Computed values

- zinc oxide (ZnO) (P4₂/mnm, #136): PET-MAD-S 1.6+D3(BJ) (machine-learned potential) Voigt–Reuss–Hill shear modulus 32.97 GPa, E_VRH 91.69 GPa, energy relative to zinc blende 29.53 meV atom⁻¹, Hill-averaged Poisson ratio 0.391, longitudinal acoustic velocity (polycrystalline average) 5.755 km s⁻¹, polycrystalline shear wave velocity 2.438 km s⁻¹ [experiment: ZnO (P63mc): Young's modulus = 123 GPa, longitudinal speed of sound = 6.4 km/s (300 K), transverse speed of sound = 2.945 km/s (300 K); ZnO (zincite, P63mc): shear modulus = 44.2 GPa (polycrystal, 298 K, 99% dense, ultrasonic interferometry), Poisson's ratio = 0.357 (polycrystal, 298 K, 99% dense, ultrasonic interferometry)]
- cubic BaSnO3 (Pm-3m): rigid-ion Morse (force field) volume 14 Å3/atom [experiment: volume = 13.87 Å³/atom (diffraction)]
- tin antimonide (Sn₃Sb₄) (P6₃/m, #176), P = 4.5 GPa: r2SCAN+rVV10 volume 25 Å3/atom
- tin silicide (SnSi₃) (P3m1, #156): GFN1-xTB (tight binding) volume 24 Å3/atom
- tungsten molybdenum selenide (WMoSe₄) (P3̄m1, #164), -0.5% strain applied along the [112̄0] axis: PBE+D3(BJ) calculated direct gap E_g,dir 1.337 eV [experiment: unstrained WMoSe4 (alloy, P63/mmc): smallest direct gap = 1.56 eV (optical absorption at room temperature)]
- monoclinic Li₂ZrO₃, +1% biaxial strain parallel to (001): mBJ (remark: doubtful) directional harmonic mean hole mass ⟨1/m_h*⟩⁻¹ 1.780 m_e
- zinc tin copper oxide (ZnSn₂CuO₄) (P4mm, #99): SevenNet-l3i5 (machine-learned potential) lowest q = 0 optical phonon frequency ν_opt (minus sign if imaginary) 37.96 cm^-1
- LiMn2O4 (Imma): PET-OMat-S (machine-learned potential) (remark: not the ground state; without LO-TO splitting) highest-frequency Γ mode without LO–TO splitting 603 cm^-1 [experiment: LiMn2O4 (cubic spinel, Fd-3m): highest zone-centre phonon = 627 cm⁻¹ (powder, ex situ Raman mapping)]
- TiNbAlC (P-3m1), +2.4% uniaxial strain along [1-100]: PBEsol calculated band gap 0.0 eV
- potassium copper oxide (KCuO) (I4/mmm, #139), fixed RbCuO cell: r2SCAN (remark: doubtful) directional harmonic mean hole mass ⟨1/m_h*⟩⁻¹ 5.348 m_e
- Ge2SiN4 (Cc), -3% biaxial strain in the (010) plane: PBE average electron effective mass 0.32 m_e
- sodium chromium selenide (NaCrSe₂) (R3̄m, #166), +2% biaxial strain parallel to (0001): mBJ net magnetization 0.8 Bohr magnetons per atom [experiment: unstrained NaCrSe2 (R-3m): saturation moment per atom = 0.75 μB (single crystal, in a saturating field, 2 K, SQUID magnetometry)]
- Ba4GeSeTe4 (R3m): PBE average electron effective mass 0.37 m_e
- Ag₅CuSn₂ intermetallic (Pmm2, #25): PBE ΔH_f 0.0 eV per atom
- lead zirconium oxide (Pb₃Zr₂O₇) (I4/mmm, #139): PBE volume 15 Å3/atom
- Li₂HfTeO₆ (R3, #146): PBEsol calculated band gap 3.0 eV [experiment: band gap = 3.98 eV (powder)]
- NbMoB4 (Pmmm): PBEsol volume 9 Å3/atom
- Fe₃CoNi₂ intermetallic (P4/mmm, #123), +1% biaxial strain parallel to (001): PBE a 2.542 angstrom, lattice parameter c 10.57 angstrom, ρ_calc 8.354 g/cm^3, mean nearest-neighbour distance 2.515 angstrom, shortest Ni nearest-neighbour distance 2.520 angstrom, distance from nickel to the furthest atom in its first coordination sphere 2.542 angstrom
- InSb (Pmmn): MACE-MPA-0 (machine-learned potential) volume 28 Å3/atom [experiment: InSb (F-43m): volume = 34.12 Å³/atom (diffraction)]
- Ta₂V₃CN₄ (P3m1, #156), fixed Ta₂Nb₃CN₄ cell: PBEsol density of states N(E) averaged over approximately E_F ± 0.2 eV 0.439 states/eV per atom
- Ba₂SbVO₆ (P4/mmm, #123), antiferromagnetic order between adjacent (100) planes: PBE net magnetization 0.0 Bohr magnetons per atom
- Sb₄S₃Te₃ (R3m, #160): PBE+D3(BJ) volume 27 Å3/atom
- BiAsSe₂Te (R3m, #160): PBE+D3(BJ) calculated band gap 0.0 eV
- IrAu intermetallic (Pm3̄m, #221): PBEsol volume 16 Å3/atom
- 8H-SiC (P6₃mc, #186), -0.5% strain applied along the [11̄00] axis: Vashishta (force field) volume 10 Å3/atom [experiment: unstrained SiC (8-layer polytype, P63mc): volume = 10.34 Å³/atom (diffraction)]
- W2Mo2SeTe7 (Pm): rVV10 volume 26 Å3/atom
- RbOH (P21/m), +1.5% biaxial strain in the (010) plane, other dimensions held: r2SCAN directional harmonic mean hole mass ⟨1/m_h*⟩⁻¹ 2.056 m_e
- nitratine (NaNO₃) (R3̄c, #167), +1.2% biaxial strain parallel to (0001): HSE06@PBE calculated direct gap E_g,dir 5.451 eV
- galena (PbS) (Fm-3m), started as rocksalt: PBEsol bulk modulus 60 GPa [experiment: bulk modulus = 51 GPa (alpha, rock salt (B1), angle-dispersive powder XRD in DAC)]
- LuZn3PAs2 (P-6m2), -0.5% uniaxial strain along [0001]: PBEsol+U average electron effective mass 0.11 m_e
- platinum nickel telluride (PtNiTe₂) (P3̄m1, #164): PET-OMat-S (machine-learned potential) lowest q = 0 optical phonon frequency ν_opt (minus sign if imaginary) 52.12 cm^-1
- hcp Cd (P63/mmc), -1.5% biaxial strain in the (10-10) plane: revPBE+D3(BJ) density of states N(E) averaged over approximately E_F ± 0.2 eV 0.232 states/eV per atom, Fermi velocity averaged over the Fermi surface 13.65 10⁵ m/s